Computed values

HSE03 gives Nb2IrAl5 in C2/m a near-Fermi-level density of states (DOS, window half-width ≈ 0.2 eV) of 0.469 states/eV per atom. r2SCAN+D3(BJ) gives Br4 O1 Os1 Rb1 in C2/m, #12 (remark: doubtful: the average over energy may be far from the value at the Fermi level itself, and can even change the other way) a near-Fermi-level density of states (DOS, window half-width ≈ 0.2 eV) of 0.859 states/eV per atom. rev-vdW-DF2 predicts that WSe₃ (tungsten triselenide) in Pm3̄m, #221 has a near-Fermi-level density of states (DOS, window half-width ≈ 0.2 eV) of 0.713 states/eV per atom, an average Fermi velocity of 5.743 10⁵ m/s and an E − E(P4/mbm) of 193.7 meV per atom. r2SCAN+SOC predicts that YHfGe in P4/nmm (on the lattice of YTiGe) has a near-Fermi-level density of states (DOS, window half-width ≈ 0.2 eV) of 0.697 states/eV per atom. LDA gives Al5 Ni1 Ru4 in C2/m, #12 (uniaxial strain ε = +3% along [010]) a near-Fermi-level density of states (DOS, window half-width ≈ 0.2 eV) of 0.527 states/eV per atom. HSE06 gives Co1 Hf4 Zr1 in P4/mmm, #123 (+2.4% uniaxial deformation along [001], cell otherwise fixed) a near-Fermi-level density of states (DOS, window half-width ≈ 0.2 eV) of 0.813 states/eV per atom. HSEsol predicts that Co5 Mo1 Pt1 Ti1 in Pmm2, #25 has a near-Fermi-level density of states (DOS, window half-width ≈ 0.2 eV) of 0.503 states/eV per atom. LDA (VWN) predicts that Co1 Cu1 Ti1 in I4mm, #107 (+2.4% isotropic strain within the (001) plane) has a near-Fermi-level density of states (DOS, window half-width ≈ 0.2 eV) of 0.818 states/eV per atom, an average Fermi velocity of 1.987 10⁵ m/s, a DOS spin polarization near E_F of -9.07 % and a maximum local spin moment of 0.417 μ_B. r2SCAN+rVV10 gives Au3 Ba2 Ga1 In4 in P4̄m2, #115 (-1.5% isotropic strain within the (100) plane) a near-Fermi-level density of states (DOS, window half-width ≈ 0.2 eV) of 0.498 states/eV per atom. HSE06 predicts that Ge4 Lu3 Sc1 in Cm, #8 (biaxially strained by +2% in the (010) plane, cell otherwise fixed) (remark: doubtful: the average over energy may be far from the value at the Fermi level itself, and can even change the other way) has a near-Fermi-level density of states (DOS, window half-width ≈ 0.2 eV) of 0.373 states/eV per atom. r2SCAN predicts that Cr1 Se6 Zr3 in R3̄, #148 has a near-Fermi-level density of states (DOS, window half-width ≈ 0.2 eV) of 0.391 states/eV per atom, a DOS spin polarization near E_F of -3.44 % and a maximum local spin moment of 3.804 μ_B. r2SCAN gives Ag2 Cu2 Ga1 In1 Sc2 in P4̄m2, #115 a near-Fermi-level density of states (DOS, window half-width ≈ 0.2 eV) of 0.348 states/eV per atom, an elastic modulus C11 of 168.9 GPa, an elastic modulus C12 of 49.76 GPa, an elastic modulus C13 of 95.50 GPa, an elastic modulus C33 of 122.3 GPa and an elastic modulus C44 of 56.45 GPa. vdW-DF predicts that Au1 Sc1 Te2 in R3̄m, #166 has a near-Fermi-level density of states (DOS, window half-width ≈ 0.2 eV) of 0.088 states/eV per atom. In the lab, unstrained NaFeF3 (Pnma) shows an ordered moment of 4.246 μB (for Fe, 2 K, neutron powder diffraction). LDA predicts that NaFeF₃ (sodium iron trifluoride) in Cmcm, #63 (uniaxial strain ε = +2% along [010]) has a near-Fermi-level density of states (DOS, window half-width ≈ 0.2 eV) of 0.706 states/eV per atom, a DOS spin polarization near E_F of -100 %, a maximum local spin moment of 3.595 μ_B, an elastic strain energy of 0.622 meV per atom and a uniaxial stress (tension positive) of 1.388 GPa. WC predicts that Ga1 Mg1 Zn2 in Pmma, #51 has a near-Fermi-level density of states (DOS, window half-width ≈ 0.2 eV) of 0.311 states/eV per atom. vdW-DF2 predicts that Zr6ZnSb2 in P-62m (at 2 GPa) has a near-Fermi-level density of states (DOS, window half-width ≈ 0.2 eV) of 0.695 states/eV per atom.